Calculated properties

We ran HISS on MgHfN2 (P3m1) and found that its average volume per atom is 12.3 Å³/atom.
We ran r2SCAN meta-GGA on In3AlN4 (Amm2) and found that its average volume per atom is 14.2 Å³/atom.
We ran DFT (PBEsol) on Ge1 Si1 (P3m1) (under biaxial strain of +1.5% in the (0001) plane) and found that its average volume per atom is 22.0 Å³/atom.
When Hg4 Mg1 Se1 Te4 (Imm2) is calculated with r²SCAN+rVV10, the average volume per atom is 33.0 Å³/atom.
When Ge5 Si2 Sn1 (Amm2) is calculated with MACE-MPA-0 (machine-learned potential), the average volume per atom is 23.8 Å³/atom.
We ran r2SCAN meta-GGA on Cu2 Se3 Si1 (Imm2) (0.5 GPa) and found that its average volume per atom is 20.6 Å³/atom.
When Au1 Mg1 Si2 Sr1 (F222) is calculated with HSE12+SOC, the average volume per atom is 20.3 Å³/atom.
We ran CHGNet 0.3.0 (machine-learned potential) on beta-magnesium silver antimonide and found that its average volume per atom is 22.8 Å³/atom. In the lab, MgAgSb (I-4c2) shows a volume of 22.27 Å³/atom (diffraction).